Calculated properties

Within r2SCAN, Co<sub>2</sub>BaGe<sub>2</sub> in I4/mmm is found to have a volume per atom of 20 Å^3/atom.
As measured, IrSi (Pnma) has a volume of 13.99 Å³/atom (diffraction). Within r2SCAN, MnP-type IrSi in Pnma is found to have a volume per atom of 14 Å^3/atom.
inverse spinel SnMg<sub>2</sub>O<sub>4</sub> in Imma was studied in r²SCAN+rVV10, where its volume per atom equals 11 Å^3/atom.
Within r²SCAN+rVV10, Cu<sub>2</sub>Ca<sub>3</sub>P<sub>2</sub>S in P6<sub>3</sub>/mmc is found to have a volume per atom of 19 Å^3/atom.
HfAs<sub>2</sub> in Pnma was studied in r2SCAN, where its volume per atom equals 19 Å^3/atom.
As measured, PtU (Cmcm) has a volume of 21.93 Å³/atom (diffraction). PtU in Cmcm was studied in r2SCAN, where its volume per atom equals 23 Å^3/atom.
In the lab, BeAu (P213) shows a volume of 12.71 Å³/atom (diffraction). Within PBE, BeAu in Pm-3m is found to have a volume per atom of 13 Å^3/atom.
BeRh<sub>3</sub>Pa in Pm-3m was studied in r2SCAN, where its volume per atom equals 15 Å^3/atom.
Li<sub>2</sub>B<sub>3</sub>N<sub>3</sub>Te in P321 was studied in r²SCAN+rVV10, where its volume per atom equals 14 Å^3/atom.
When HfOs (Pm-3m) is measured, the volume is 16.99 Å³/atom (diffraction). HfOs in Pm-3m was studied in r2SCAN, where its volume per atom equals 17 Å^3/atom.
Cu<sub>13</sub>Sr<sub>2</sub>Ba<sub>2</sub> in R-3m was studied in PBE, where its volume per atom equals 22 Å^3/atom.
BeCN2 in Cmc21 was studied in r²SCAN+rVV10, where its volume per atom equals 7 Å^3/atom.
Within r²SCAN+rVV10, BiSrO<sub>2</sub>Cl in Cmcm is found to have a volume per atom of 20 Å^3/atom.
InBe<sub>2</sub>AgTe<sub>4</sub> in I-4 was studied in r2SCAN, where its volume per atom equals 28 Å^3/atom.
B<sub>2</sub>SeS in P2/m was studied in r²SCAN+D4, where its volume per atom equals 15 Å^3/atom.
When Ca5Si3 (I4/mcm) is measured, the volume is 27.13 Å³/atom (diffraction). Ca<sub>5</sub>Si<sub>3</sub> in I4/mcm was studied in r2SCAN, where its volume per atom equals 27 Å^3/atom.
Within r2SCAN, AuPdLa<sub>2</sub> in Amm2 is found to have a volume per atom of 27 Å^3/atom.
In2Ti5N4 in R-3m was studied in r2SCAN, where its volume per atom equals 12 Å^3/atom.
Sc<sub>2</sub>AgCsS<sub>4</sub> in R3m was studied in r2SCAN, where its volume per atom equals 23 Å^3/atom.
Experiment gives ZnSrO2 (Pnma) a volume of 13.90 Å³/atom (diffraction). ZnSrO<sub>2</sub> in Pnma was studied in r2SCAN, where its volume per atom equals 14 Å^3/atom.
Measurements on PbPt (P63/mmc) find a volume of 21.49 Å³/atom (diffraction). PbPt in P6/mmm was studied in r2SCAN, where its volume per atom equals 24 Å^3/atom.
W<sub>2</sub>BaCs<sub>2</sub>O<sub>8</sub> in C2/c was studied in r2SCAN, where its volume per atom equals 20 Å^3/atom.
LiMgAlO3 in C2/m was studied in r2SCAN, where its volume per atom equals 8 Å^3/atom.
In the lab, MnSrO3 (P63/mmc) shows a volume of 11.64 Å³/atom (diffraction). Within r2SCAN, MnSrO<sub>3</sub> in Pm-3m is found to have a volume per atom of 11 Å^3/atom.